Compound, Space group, System, Theory, Remark, Result, measured
SrCaCu2O4, P4/mmm, -0.5% biaxial strain in the (001) plane, DFT-PBEsol, -, density of electronic states g(E) within roughly 0.2 eV on either side of the Fermi level 0.174 states/eV per atom; E_strained − E_unstrained 1.014 meV per atom, -
In3AsSb2, I4/mmm, "-4.5% biaxial strain in the (001) plane, other dimensions held", DFT-PBE, "doubtful: the k-mesh, or the interpolation on it, may be too coarse", density of electronic states g(E) within roughly 0.2 eV on either side of the Fermi level 0.539 states/eV per atom, -
CaPd2P2, I4/mmm, "+3% biaxial strain in the (001) plane, other dimensions held", DFT-PBEsol, -, density of electronic states g(E) within roughly 0.2 eV on either side of the Fermi level 0.367 states/eV per atom; E_strained − E_unstrained 21.77 meV per atom; mean in-plane stress (negative in compression) 6.732 GPa, -
NbTiCa2O6, #123, -, DFT-PBE, -, density of electronic states g(E) within roughly 0.2 eV on either side of the Fermi level 0.216 states/eV per atom, -
AlNbTiC, #187, +0.8% (0001) biaxial strain, rSCAN, -, density of electronic states g(E) within roughly 0.2 eV on either side of the Fermi level 0.331 states/eV per atom, -
WNbTe4, -, "two-dimensional (2D) nanosheet, biaxially strained in plane by +2%", DFT (LDA), "doubtful: the average over energy may be far from the value at the Fermi level itself, and can even change the other way", density of electronic states g(E) within roughly 0.2 eV on either side of the Fermi level 0.696 states/eV per atom, -
Ni5Y, #191, -, RPBE, -, density of electronic states g(E) within roughly 0.2 eV on either side of the Fermi level 0.992 states/eV per atom; spin polarization P close to the Fermi level -39.08 %; maximum site-projected spin moment 0.363 Bohr magnetons, -
GaInAs2, #166, -, PBE+D3+SOC, -, density of electronic states g(E) within roughly 0.2 eV on either side of the Fermi level 0.558 states/eV per atom; Fermi-surface average of vF 7.391 10⁵ m/s, -
AlMg, #10, uniaxial strain ε = +0.5% along [001], DFT (LDA), -, density of electronic states g(E) within roughly 0.2 eV on either side of the Fermi level 0.447 states/eV per atom; E_strained − E_unstrained 0.029 meV per atom; σ_uniaxial (tensile > 0) 0.253 GPa, -
Ru5Nb4Ti, #123, shear strain of +5.4% between the [001] and [100] directions, WC, -, density of electronic states g(E) within roughly 0.2 eV on either side of the Fermi level 0.979 states/eV per atom, -
Pb2SnNbO6, P4/mmm, at 15 GPa, DFT-PBE, -, density of electronic states g(E) within roughly 0.2 eV on either side of the Fermi level 0.390 states/eV per atom, -
PtTaS4, #10, -, rSCAN, -, density of electronic states g(E) within roughly 0.2 eV on either side of the Fermi level 0.551 states/eV per atom, -
D023 hafnium trialuminide, -, +1.5% (100) biaxial strain, DFT-PBE, -, density of electronic states g(E) within roughly 0.2 eV on either side of the Fermi level 0.286 states/eV per atom; E_strained − E_unstrained 5.241 meV per atom; mean in-plane stress (negative in compression) 3.185 GPa, -
hcp Ag, P63/mmc, -, AM05, -, density of electronic states g(E) within roughly 0.2 eV on either side of the Fermi level 0.279 states/eV per atom; Fermi-surface average of vF 12.86 10⁵ m/s, -
FeCo, #166, -, DFT-r2SCAN, -, density of electronic states g(E) within roughly 0.2 eV on either side of the Fermi level 0.704 states/eV per atom; Fermi-surface average of vF 3.751 10⁵ m/s; spin polarization P close to the Fermi level -65.29 %; maximum site-projected spin moment 3.036 Bohr magnetons, "FeCo (Pm-3m): ordered moment = 2.8 μB (for Fe, ordered alloy, approximate, neutron diffraction and magnetization)"
InAuSe2, #156, fixed AuInS2 cell, DFT-PBE, -, density of electronic states g(E) within roughly 0.2 eV on either side of the Fermi level 0.189 states/eV per atom; Fermi-surface average of vF 3.769 10⁵ m/s, -
LiFeAsO4, I-4, -, DFT-PBE, -, density of electronic states g(E) within roughly 0.2 eV on either side of the Fermi level 0.691 states/eV per atom; spin polarization P close to the Fermi level -99.78 %; maximum site-projected spin moment 3.521 Bohr magnetons, -
WNbS4, -, "two-dimensional (2D) nanosheet, biaxially strained in plane by +1.2%", RPBE, -, density of electronic states g(E) within roughly 0.2 eV on either side of the Fermi level 0.433 states/eV per atom, -
ZrSi (zirconium monosilicide), #65, -, rSCAN, -, density of electronic states g(E) within roughly 0.2 eV on either side of the Fermi level 0.413 states/eV per atom, -
NiAs-type PtSn, P63/mmc, +2% uniaxial strain along [1-100], DFT-PBEsol, -, density of electronic states g(E) within roughly 0.2 eV on either side of the Fermi level 0.368 states/eV per atom; Fermi-surface average of vF 9.735 10⁵ m/s; E_strained − E_unstrained 2.013 meV per atom; σ_uniaxial (tensile > 0) 1.679 GPa, -
NiFe, #166, -, DFT (LDA), -, density of electronic states g(E) within roughly 0.2 eV on either side of the Fermi level 1.104 states/eV per atom; Fermi-surface average of vF 3.227 10⁵ m/s; spin polarization P close to the Fermi level -21.44 %; maximum site-projected spin moment 2.165 Bohr magnetons, "NiFe (alloy, Fm-3m): ordered moment = 2.6 μB (for Fe, neutron diffuse scattering)"
HfTi3CP3, #160, -, DFT-r2SCAN, -, density of electronic states g(E) within roughly 0.2 eV on either side of the Fermi level 0.466 states/eV per atom, -
MnNi2Co2, #166, -, DFT-PBEsol, -, density of electronic states g(E) within roughly 0.2 eV on either side of the Fermi level 1.629 states/eV per atom; spin polarization P close to the Fermi level -24.77 %; maximum site-projected spin moment 0.854 Bohr magnetons, -
In2Lu3P5, #12, -, DFT (LDA), -, density of electronic states g(E) within roughly 0.2 eV on either side of the Fermi level 0.137 states/eV per atom, -
NiTaSi, #216, -, DFT-PBEsol, -, density of electronic states g(E) within roughly 0.2 eV on either side of the Fermi level 0.716 states/eV per atom; Fermi-surface average of vF 3.877 10⁵ m/s; isotropic shear modulus μ (Hill approximation) 78.88 GPa; Young's modulus (Voigt–Reuss–Hill average) 209.4 GPa; stiffness matrix element C11 304.5 GPa; stiffness matrix element C12 151.6 GPa, -
CoPtNi2Si4, Pm, -, DFT (LDA), -, density of electronic states g(E) within roughly 0.2 eV on either side of the Fermi level 0.268 states/eV per atom, -
WTaS4, -, "two-dimensional (2D) nanosheet, biaxially strained in plane by +4.5%", DFT-PBEsol, -, density of electronic states g(E) within roughly 0.2 eV on either side of the Fermi level 0.356 states/eV per atom; E_strained − E_unstrained 61.16 meV per atom; mean in-plane 2D stress (positive = tensile) 6.563 N/m, -
TiSi (titanium monosilicide), #65, uniaxial strain ε = -2% along [001], DFT (LDA), -, density of electronic states g(E) within roughly 0.2 eV on either side of the Fermi level 0.536 states/eV per atom; E_strained − E_unstrained 3.690 meV per atom; σ_uniaxial (tensile > 0) -4.092 GPa, -
NiPtSi2, #99, -, DFT-r2SCAN, -, density of electronic states g(E) within roughly 0.2 eV on either side of the Fermi level 0.231 states/eV per atom; Fermi-surface average of vF 6.060 10⁵ m/s, -
NbTa2N3, #8, "ε_biax = -2.4% in the (001) plane, all other strains zero", DFT (LDA), -, density of electronic states g(E) within roughly 0.2 eV on either side of the Fermi level 0.063 states/eV per atom; E_strained − E_unstrained 36.88 meV per atom; mean in-plane stress (negative in compression) -24.93 GPa, -
Pt4GeSi3, #6, -, DFT-r2SCAN, -, density of electronic states g(E) within roughly 0.2 eV on either side of the Fermi level 0.223 states/eV per atom, -
Ti4C3, #166, "ε_biax = +3% in the (10-10) plane, all other strains zero", DFT-PBEsol, -, density of electronic states g(E) within roughly 0.2 eV on either side of the Fermi level 0.800 states/eV per atom; mean in-plane stress (negative in compression) 10.21 GPa, -